LAK gives ordered In0.5Ga0.5N (R-3m, No. 166) (at 6 GPa) a calculated band gap of 1.55 eV. Experiment gives In0.5Ga0.5N (alloy, wurtzite, P63mc) a band gap of 1.75 eV (film, 295 K, optical absorption).
HISS predicts that Ta2S5 (Cmmm) has an electronic DOS in a window of about ±0.2 eV centered on the Fermi energy of 0.155 states/eV per atom.
PET-MAD-S 1.6 (machine-learned potential) gives InGaAl3As5 (Imm2, No. 44) (remark: without LO-TO splitting) a maximum zone-center phonon frequency (no LO-TO splitting) of 389 cm^-1.
PET-MAD-S 1.6 (machine-learned potential) gives LiInS (Cmcm) a volume per atom of 22.6 Å³/atom.
rSCAN predicts that hexagonal-diamond germanium (remark: doubtful: the gap is so narrow that the bands may be crossed or inverted) has a calculated band gap of 0.07 eV.
LDA predicts that Li2AgCl3 (Immm, No. 71) has a m_e* of 0.42 m0.
SG4 gives ZrVAg (P4/nmm) (at 2.5 GPa) an electronic DOS in a window of about ±0.2 eV centered on the Fermi energy of 0.810 states/eV per atom.
GGA-PBEsol gives Li3TaS4 (P-43m, No. 215) (remark: doubtful) a m_e* of 1.36 m0.
GGA-PBEsol gives SrAl2Si2O8 (P-3) a volume per atom of 13.7 Å³/atom.
GGA-PBEsol predicts that SrGeSSe (P4/mmm) (remark: doubtful) has an average high-frequency dielectric constant of 17.75 and a directionally averaged long-wavelength refractive index of 4.213.
r²SCAN predicts that Ca4N2ClI (P-6m2, No. 187) (at 4 GPa) has a frequency of the lowest Γ-point optical mode (negative values denote imaginary frequencies) of 74.85 cm^-1.
HSE predicts that Cs2CdZrO4 (I-4) has a calculated minimum direct energy gap of 4.615 eV.